With HSE06@PBE, we obtain for In2GaBAs4 (space group I-4) (-2% biaxial strain in the (100) plane) a computed band gap of 1.13 eV.
When InTe (P63/mmc) is measured, the band gap is 2.1 eV (film, 1 layer, scanning tunnelling spectroscopy). Calculations on InTe (space group P63/mmc) (at 2 GPa) with PBE+D4 yield a computed smallest direct gap of 0.538 eV.